{"formula": "Cd2SeTe(010) surface", "sg": "No. 8", "case": "11.1 Å film", "xc": "MS-B86bl", "remark": "doubtful: it includes the strain energy of another functional's geometry", "surface energy [J/m²]": 0.1}
{"formula": "La2Sb(100) surface", "sg": "No. 62", "case": "10.3 Å film", "xc": "PBEsol", "surface energy [J/m²]": 1.0}
{"formula": "Mg3La", "sg": "No. 194", "xc": "r2SCAN", "volume [Å³ per atom]": 27, "experiment": "Mg3La (Fm-3m): volume 26.16 Å³/atom (diffraction)"}
{"formula": "ScGaO3(10-10) surface", "sg": "No. 194", "case": "11.4 Å film", "xc": "r2SCAN+rVV10", "remark": "doubtful: it includes the strain energy of another functional's geometry", "surface energy [J/m²]": 1.1}
{"formula": "PtPd5GeSi2(010) surface", "sg": "No. 38", "case": "11.2 Å film", "xc": "HSE06", "work function [eV]": 4.6}
{"formula": "Zr3Pd4P4", "sg": "No. 71", "case": "selenium on the phosphorus site (8-fold site), 1 in 12", "xc": "HSE06", "substitution energy [eV]": 0.5}
{"formula": "Nb2TeSeS2", "sg": "No. 6", "xc": "HSE06+D3(BJ)", "remark": "doubtful: it includes the strain energy of another functional's geometry", "energy of mixing from NbSeS and NbTeS in the R3m structure [meV/atom]": -7.850}
{"formula": "Ta3NiS6", "sg": "No. 182", "case": "manganese on the nickel site, 1 in 4", "xc": "PBEsol+DMFT", "remark": "doubtful: the result may owe much to the strain of another method's geometry", "largest lasting moment of a d shell in the paramagnet [μB]": 1.623, "largest instantaneous moment of a d shell [μB]": 2.294}
{"formula": "Pt6PdSn", "sg": "No. 123", "xc": "OFR2", "density of states within about 0.4 eV of the Fermi level [states/eV per atom]": 1.001}
{"formula": "MgBeHg8S4Se6", "sg": "No. 5", "xc": "SevenNet-0 (machine-learned potential)", "transverse speed of sound in a polycrystal [km/s]": 1.344, "elastic Debye temperature [K]": 149.8}
{"formula": "Zr3TiMoC5", "sg": "No. 8", "case": "neutral titanium on the zirconium site (site 3 of 3), 30-atom cell, from the pure elements", "xc": "HSE06", "remark": "doubtful: it includes the strain energy of another functional's geometry", "formation energy [eV]": 0.0}
{"formula": "RbLiH2BrCl3", "sg": "No. 1", "xc": "PBEsol", "density [g/cm³]": 2.486, "mean distance to the nearest neighbour [Å]": 1.896, "lattice constant a [Å]": 5.754, "lattice constant b [Å]": 6.358, "lattice constant c [Å]": 6.375, "mean distance from Cl to its nearest neighbour [Å]": 1.539}
{"formula": "Al4As3Sb", "sg": "No. 24", "case": "tin on the antimony site, 1 in 4", "xc": "HSE06", "remark": "doubtful", "net spin moment of the cell [μB]": 1}
{"formula": "Ta2V2CN3", "sg": "No. 156", "xc": "PBEsol+DMFT", "largest lasting moment of a d shell in the paramagnet [μB]": 0.386, "largest instantaneous moment of a d shell [μB]": 1.770}
{"formula": "stannite Cu2CdSnS4", "case": "cobalt on the copper site, 1 in 8", "xc": "PBEsol", "net spin moment of the cell [μB]": 2.074, "largest spin moment on one atom [μB]": 1.634}
{"formula": "fcc RuH(110) surface", "case": "11.2 Å film", "xc": "LDA", "work function [eV]": 4.7}
{"formula": "Cs2Li3GaO4", "sg": "No. 72", "case": "neutral lithium-site vacancy (site 1 of 2), 40-atom cell", "xc": "HSE06", "calculated widest gap near the Fermi level [eV]": 5.045, "calculated gap between filled and empty levels [eV]": 0.052, "net spin moment of the cell [μB]": 1, "largest spin moment on one atom [μB]": 0.142}
{"formula": "Pb2CdSnTe4", "sg": "P2/m", "xc": "SevenNet-0 (machine-learned potential)", "bulk modulus [GPa]": 38}
{"formula": "Fe3Pt2Ni7", "sg": "No. 123", "case": "neutral nickel-site vacancy (next to 4 Fe, 6 Ni and 2 Pt), 48-atom cell, from the pure elements", "xc": "BEEF-vdW", "remark": "doubtful: it includes the strain energy of another functional's geometry", "formation energy [eV]": 1.5}
{"formula": "rock salt BaPo(110) surface", "case": "12.5 Å film", "xc": "PBEsol", "calculated smallest direct gap [eV]": 1.022}
{"formula": "Ti3HfCN3", "sg": "Pm-3m", "case": "Zr substituting for Hf, 1 in 4", "xc": "HSE06", "substitution energy [eV]": 0.1}
{"formula": "CaMgNi2In4", "sg": "Amm2", "case": "(010) surface, 10.5 Å film", "xc": "HSE06", "remark": "doubtful", "density of states within about 0.2 eV of the Fermi level [states/eV per atom]": 0.390}
{"formula": "Ta2W", "case": "(001) slab, about 10 Å thick, with Ti for the outermost Ta", "xc": "HSEsol", "work function [eV]": 3.2}
{"formula": "Si2Se", "case": "neutral silicon-site vacancy (next to 4 Si) in a sheet, 24-atom cell", "xc": "HSE12s", "remark": "doubtful", "ionization potential [eV]": 5.6}